Calculated properties

When BaCd₂O₃ [No. 164] is calculated with MACE-MPA-0 (machine-learned potential) (remark: without LO-TO splitting), the top optical phonon is 394 cm-1.
Measurements on V2O5 (Pmmn) find a highest zone-centre phonon of 992 cm⁻¹ (Raman spectroscopy). We ran PBEsol on alpha-V2O5 [Pmmn] (remark: without LO-TO splitting) and found that its top optical phonon is 1032 cm-1.